r²SCAN+U predicts that FeO6Si2Sr (P-1) has a calculated energy gap of 3.73 eV. HSE06 predicts that silver thiogallate (P63/mmc) has a calculated energy gap of 0.83 eV. Measurements on AgGaS2 (I-42d) find a band gap of 2.73 eV. G0W0 with spin-orbit coupling gives OsSbTe (Pbca) a calculated energy gap of 0.79 eV. r²SCAN+U gives Cu8F60NiTa10 (Im-3m) a calculated energy gap of 2.69 eV. r2SCAN predicts that CoZn (P4/mmm) has a calculated energy gap of 0.00 eV. r2SCAN predicts that B3NO6 (C2) has a calculated energy gap of 1.52 eV. HSE06 gives AuLi2O4Si (C2/c) a calculated energy gap of 2.03 eV. r²SCAN+U gives Cu3MgGeTc3O12 (R3) a calculated energy gap of 0.99 eV. HSE06 gives BiGaO3 (I4/m) a calculated energy gap of 2.90 eV. r2SCAN predicts that magnesium germanium phosphide (I-42d) has a calculated energy gap of 1.73 eV. As measured, MgGeP2 (sphalerite, F-43m) has a band gap of 2.0 eV. r2SCAN predicts that O5Ta2Zn (Cmmm) has a calculated energy gap of 0.00 eV. PBEsol predicts that GeLiMgNbO6 (R3) has a calculated energy gap of 3.28 eV.